We ran hybrid DFT (HSE06) on blythite (Mn<sub>5</sub>Si<sub>3</sub>O<sub>12</sub>) and found that its magnetic moment per atom is 1.15 μ_B/atom.
Experimentally, KCl (Fm-3m) has a volume of 31.15 Å³/atom (diffraction). When potassium chloride is calculated with HSEsol, the average volume per atom is 30.4 Å³/atom.